{"compound": "K2CoCl6", "space_group": "Fm-3m", "method": "r²SCAN+U", "density [g/cm³]": 2.59, "E_hull (compound itself excluded from the hull) [meV atom⁻¹]": 107, "DOS(E_F) [per eV per atom]": 0.42}
{"compound": "LaMnO3", "space_group": "Pnma", "method": "PBEsol+DMFT at 600 K", "magnetic-ion PDOS normalized to the total DOS at the poorer DMFT gap edge (0 when the gap is absent or determined by a wide band) [%]": 0.0, "DMFT average long-lived local moment per Mn atom [μ_B]": 3.9}
{"compound": "ZnMnI4", "space_group": "P-42c", "method": "r²SCAN+U+rVV10", "computed bandgap [eV]": 2.76}
{"compound": "MgMn4Te5", "space_group": "C222_1", "method": "r²SCAN+rVV10", "current spin polarization along the optimal direction [%]": 0.0, "largest altermagnetic splitting between spin-up and spin-down bands [eV]": 0.00, "average altermagnetic (AM) splitting of opposite-spin bands [eV]": 0.000, "E(lowest non-altermagnetic order) − E(lowest altermagnetic order) [meV per magnetic atom]": -10.5}
{"compound": "Na2AgNbO2", "space_group": "P-6m2", "system": "ion: Na, by: vacancy", "method": "the learned potential PET-MAD (on structures that the potential relaxed and DFT didn't)", "Na vacancy migration barrier from a machine-learned potential [eV]": 0.28}
{"compound": "RbHBrF", "space_group": "Ima2", "method": "r²SCAN", "formation energy from the elements [eV per atom]": -1.80}
{"compound": "Na2CuF4", "space_group": "P2_1/c", "method": "GGA-PBE", "volume per atom [Å³ per atom]": 13.0, "measured": "volume 12.26 Å³/atom (diffraction)"}
{"compound": "KFeO2", "space_group": "Ima2", "method": "BEEF-vdW", "max. atomic moment [μ_B]": 3.30, "μ_0M [T]": 0.00, "E(lowest non-FM order) − E(FM) [meV per magnetic atom]": -563, "measured": "KFeO2 (Pbca): ordered moment 3.91 μB (for Fe)"}
{"compound": "Tl(PF6)Kr2", "space_group": "Fm-3m", "method": "r²SCAN", "formation energy from the elements [eV per atom]": -2.14}
{"compound": "InCl", "space_group": "Cmcm", "method": "DD-RSH-CAM with spin-orbit coupling", "computed bandgap [eV]": 1.58}
{"compound": "MnB2O4", "space_group": "C222", "method": "r²SCAN+U", "formation energy from the elements [eV per atom]": -2.30}
{"compound": "TaV3C4", "space_group": "Pm-3m", "method": "r²SCAN", "density [g/cm³]": 8.27, "E_hull (compound itself excluded from the hull) [meV atom⁻¹]": 102, "cohesive energy per atom [eV per atom]": 7.08, "DOS(E_F) [per eV per atom]": 0.53}
{"compound": "NaLi2AlF6", "space_group": "Pna2_1", "method": "r²SCAN", "density [g/cm³]": 2.83, "E_hull (compound itself excluded from the hull) [meV atom⁻¹]": 28, "cohesive energy per atom [eV per atom]": 4.74}
{"compound": "tetragonal LaSeF", "method": "r²SCAN, at 300 K with vibrations", "equilibrium volume at room temperature (r2SCAN + phonons) [Å³ per atom]": 20.94}
{"compound": "AgHgAsS3", "space_group": "Cc", "method": "r²SCAN+rVV10", "volume per atom [Å³ per atom]": 21.9, "measured": "volume 21.86 Å³/atom (diffraction)"}
{"compound": "Ba3FeO5", "space_group": "Fmmm", "method": "r²SCAN+U", "density [g/cm³]": 5.85, "E_hull (compound itself excluded from the hull) [meV atom⁻¹]": 26, "DOS(E_F) [per eV per atom]": 0.28}